First-principles data

crystal  symmetry  system  theory  remark  result  expt.
cubic ordered W0.375Mo0.625  Im-3m  -  optB88-vdW  -  calculated band gap 0.0 eV  -
ZrNiCu  I4mm  -  MACE-MPA-0 (machine-learned potential)  -  formation energy -0.3 eV/atom  -
1T-TiS2  P-3m1  +3.6% shear strain between [1-100] and [11-20]  rVV10  -  density of states within about 0.2 eV of the Fermi level 0.154 states/eV per atom; mean Fermi velocity 2.520 10⁵ m/s; energy relative to the unstrained cell 4.165 meV/atom; shear stress 1.916 GPa  -
triclinic BaBO3  P1  at 4.5 GPa  r2SCAN meta-GGA  -  lowest optical phonon at the zone centre (negative if imaginary) 72.26 cm⁻¹; mean electronic relative permittivity 2.987; long-wavelength refractive index (mean over directions) 1.728  -
orthorhombic CsCuClI  Cmcm  -  DD-RSH-CAM  -  calculated band gap 5.2 eV  -
rhombohedral GaBP2  R3m  +1.5% biaxial strain in the (10-10) plane  HSE06 hybrid DFT  -  calculated band gap 1.0 eV  -
orthorhombic ordered Sn0.25Si0.75  Imm2  -0.8% uniaxial strain along [001]  DFT (PBEsol)  without LO-TO splitting  highest zone-center phonon 463 cm-1  -
trigonal Ti2SiMoC4  P3m1  -  r2SCAN meta-GGA  -  density of states within about 0.2 eV of the Fermi level 0.268 states/eV per atom  -
MgHgS2  P-4m2  -2% uniaxial strain along [100]  DFT (PBEsol)  -  volume 24 Å³/atom  -
monoclinic CaMg2In2N4 (calcium magnesium indium nitride)  Cm  -  PET-MAD-S 1.6 (machine-learned potential)  without LO-TO splitting  highest zone-center phonon 661 cm-1  -
CuSeO3  P-1  -  r2SCAN+D4  not the ground state  magnetic moment 0.2 μB/atom  CuSeO3 (Pnma): saturation moment per atom = 0.16 μB (powder, SQUID magnetometry in 1 T)
rhombohedral ZnPbF6 (zinc lead fluoride)  R-3  -  SOGGA  -  volume 14 Å³/atom  volume = 13.86 Å³/atom (diffraction)